Within hybrid DFT (HSE06), ScAgSnS4 (space group Imma) is found to have an atomic volume of 22.3 A^3/atom.
Experiment gives Sr2CoWO6 (P21/c) an ordered moment of 2.35 μB (powder, for Co, 4 K, neutron diffraction). Sr2CoWO6 (strontium cobalt tungstate) (space group Fm-3m) was studied in HSEsol, where its maximum spin magnetic moment on a single atom equals 2.722 μB.
Within PET-MAD-S 1.6 (machine-learned potential), Fr3Cs2AgSbP (space group R3m) is found to have an atomic volume of 44.3 A^3/atom.
PbZnSeTe (space group Cc) (on the lattice of CdZnSeTe) was studied in DFT-PBEsol, where its theoretical direct band gap equals 0.927 eV.
Measurements on Ca2CrSbO6 (P21/c) find an ordered moment of 2.6 μB (for Cr, low-temperature neutron powder diffraction). Ca2CrSbO6 (space group C2/m) was studied in DFT (r2SCAN), where its maximum spin magnetic moment on a single atom equals 2.817 μB.
Within MACE-MPA-0 (machine-learned potential), LaRhAuGa2 (space group P4/nmm) is found to have an atomic volume of 20.6 A^3/atom.
Cu2HgPbS3Se (space group Cm) was studied in TPSS, where its near-Fermi-level density of states (DOS, window half-width ≈ 0.2 eV) equals 0.270 states/eV per atom.
Within DFT-PBEsol, ordered InAs0.25Sb0.75 (space group I222) is found to have a near-Fermi-level density of states (DOS, window half-width ≈ 0.2 eV) of 0.412 states/eV per atom.
Ba3TaSe6 (space group C2/m) was studied in hybrid DFT (HSE06), where its near-Fermi-level density of states (DOS, window half-width ≈ 0.2 eV) equals 0.344 states/eV per atom.
ordered Zn0.6Cd0.2Hg0.2Se0.2Te0.8 (space group Pm) was studied in Stillinger-Weber (force field), where its atomic volume equals 29.2 A^3/atom.
Within DFT (LDA), Ta2O5 (space group I4/mmm) (remark: doubtful: it includes the strain energy of another functional's geometry) is found to have a relative energy E_rel (reference: Cmmm structure) of 192.2 meV atom⁻¹.
HgSbSe2I (space group C2/m) was studied in DFT-PBEsol, where its atomic volume equals 28.8 A^3/atom.
Experimentally, NiO (Fm-3m) has an ordered moment of 1.77 μB (for Ni). NiO (nickel oxide) (space group I4/mmm) (spins parallel) was studied in PBEsol+U+SOC, where its maximum spin magnetic moment on a single atom equals 1.808 μB and its largest magnitude of the atomic orbital moment μL equals 0.191 μB.
In the lab, ZrP2O6H2 (P-3m1) shows a volume of 12.89 Å³/atom (diffraction). ZrP2O6H2 (space group P-3m1) was studied in r2SCAN+D3(BJ), where its atomic volume equals 12.3 A^3/atom.
La2NiGa10 (space group I4/mmm) (+2% biaxial strain in the (100) plane) was studied in DFT-PBEsol, where its theoretical energy gap equals 0.00 eV.
Within DFT (r2SCAN), CuCo4Ni3 (space group C2/m) is found to have a mean Cu-site bond distance (CN = 12) of 2.489 angstrom.
Within EAM (force field), Pd3Mg (space group I4/mmm) is found to have an atomic volume of 16.0 A^3/atom.
ordered Sb2S0.5Se1.5Te (space group R3m) was studied in vdW-DF-cx, where its conduction-band effective mass equals 0.21 m₀.
Within DFT-PBEsol, Re3HfS4Te4 (space group R3m) is found to have a near-Fermi-level density of states (DOS, window half-width ≈ 0.4 eV) of 0.458 states/eV per atom.
Y2SiGe (space group Amm2) was studied in DFT-PBEsol, where its atomic volume equals 21.5 A^3/atom.
Cd3Zn4Te7 (space group Cm) was studied in DFT (r2SCAN), where its conduction-band effective mass equals 0.10 m₀.
Within DFT (LDA), SbNiH6 (space group R-3) (at 3 GPa) is found to have an atomic volume of 8.0 A^3/atom.
NbWAl2Rh2 (space group Imm2) was studied in HSEsol, where its theoretical energy gap equals 0.00 eV.
Within DFT (r2SCAN), SrPbTeO6 (space group P312) is found to have a formation energy per atom of -1.70 eV atom⁻¹.